Simulation summary

Formula  Method  V/N [A^3/atom]  experiment
NiAs-type zirconium monotelluride  DFT (PBE)  23.9  volume 22.49 Å³/atom (diffraction)